Computed values

When PdSBr (C2/m) is calculated with vdW-DF-cx, the calculated band gap is 0.42 eV.
We ran RS-DDH on dicyanogen (Pbca, no. 61) (pressure: 0.5 GPa) and found that its calculated band gap is 8.30 eV.
When Pb6SiGeO2 (P4/mmm) is calculated with HISS, the calculated band gap is 0.00 eV.
When orthorhombic inverse perovskite Sr₃SiO (strained +2.25% in shear between [010] and [001]) is calculated with hybrid DFT (HSE06), the calculated band gap is 0.84 eV. When Sr3SiO (Pnma) is measured, the optical gap is 0.84 eV (from a Tauc plot for a direct gap, at room temperature, by diffuse reflectance, on a pressed powder).
We ran TPSS on Sr₃Ca₅Ni₂S₁₂ (R32, no. 155) (ε_biax = -0.8% in the (112̄0) plane) and found that its calculated band gap is 0.42 eV.
When La4BiSbSe2 (P2/m) is calculated with HISS, the calculated band gap is 0.00 eV.
When C4Cl4S3 (P-1) (at 1 GPa) is calculated with B3PW91, the calculated band gap is 3.41 eV.
We ran hybrid DFT (HSE06) on MgCd2HgS4 (P3m1) (on the lattice of MgCd2HgSe4) and found that its calculated band gap is 1.51 eV.
We ran DFT (PBEsol) on LaIr₂Zn₂ (I4/mmm, no. 139) (strained +3.6% in shear between [100] and [001]) and found that its calculated band gap is 0.00 eV.
We ran DFT (PBEsol) on SrAuAs (P6̄m2, no. 187) (ε_biax = +2.4% in the (0001) plane) and found that its calculated band gap is 0.00 eV.
We ran DFT (PBEsol) on BaSnCu₂P₂ (P3̄m1, no. 164) and found that its calculated band gap is 0.00 eV.
When AgGaSe2 (Pmn21) is calculated with hybrid DFT (HSE06), the calculated band gap is 0.00 eV. In experiments on AgGaSe2 (I-42d), the band gap is 1.8 eV.
When Ba₂PtNiS₆ (Fm3̄m, no. 225) (pressure: 3 GPa) is calculated with DFT (r2SCAN), the calculated band gap is 0.00 eV.
When Mg₂STe (Pmc2₁, no. 26) is calculated with AM05, the calculated band gap is 2.18 eV.
When C₁₄H₁₄N₄O₆ (P1̄, no. 2) (uniaxial [010] strain of +2.4%, laterally clamped) is calculated with RS-DDH, the calculated band gap is 5.11 eV.
When AgCNSe (Pnnm, no. 58) (ε_biax = +2.4% in the (010) plane) is calculated with hybrid DFT (HSE06), the calculated band gap is 3.07 eV.
When Hf2NiRh (P4/mmm) is calculated with DFT (r2SCAN), the calculated band gap is 0.00 eV.
When Y₂ScZn₆Al₆ (Fmmm, no. 69) (uniaxial [001] strain of -2.4%) is calculated with hybrid DFT (HSE06), the calculated band gap is 0.00 eV.
We ran HISS on TaIrCo4 (F-43m) (+0.75% biaxial strain in the (001) plane) and found that its calculated band gap is 0.00 eV.
When LaCoNiAs2 (P4/nmm) is calculated with PBEsol+DMFT, the calculated band gap is 0.00 eV.
We ran DFT (r2SCAN) on wakefieldite (yttrium orthovanadate) (ε_biax = -1% in the (100) plane) and found that its calculated band gap is 3.34 eV. Experiment gives unstrained YVO4 (I41/amd) a band gap of 3.8 eV.
We ran DFT (r2SCAN) on L12 Ni3Sn (Pm-3m) (+1% biaxial strain in the (001) plane) and found that its calculated band gap is 0.00 eV. In experiments on unstrained Ni3Sn (P63/mmc), the band gap is 0 eV (a metal, no gap).
When LiTlTiF₆ (P312, no. 149) is calculated with DD-r2SCANH, the calculated band gap is 7.36 eV.
We ran HSE06+D3 on C₄H₈CuN₂O₄ (P2₁/c, no. 14) and found that its calculated band gap is 3.97 eV.
When BaCaSnO₄ (Cmc2₁, no. 36) is calculated with r2SCAN0, the calculated band gap is 5.39 eV.
When Co₇Ga₃ (C2/m, no. 12) is calculated with hybrid DFT (HSE06), the calculated band gap is 0.00 eV.
We ran BEEF-vdW on Pt₃AuBi₈ (R3̄, no. 148) (lattice fixed to that of Pt₃AuSb₈) and found that its calculated band gap is 0.00 eV.
When Hg2PoTe (P4/mmm) is calculated with r2SCAN+SOC, the calculated band gap is 0.00 eV.
When Al₃B₃N₄P₂ (P3m1, no. 156) is calculated with DFT (r2SCAN), the calculated band gap is 0.00 eV.
We ran DFT (PBEsol) on B₅PAs₃Sb (R3m, no. 160) (ε_biax = -0.5% in the (0001) plane) and found that its calculated band gap is 0.30 eV.
When La2Si2O7 (C2/m) is calculated with DD-r2SCANH, the calculated band gap is 7.67 eV.
We ran hybrid DFT (HSE06) on Cu2CdHfSe4 (I-42m) (-1% uniaxial strain along [001]) and found that its calculated band gap is 1.99 eV.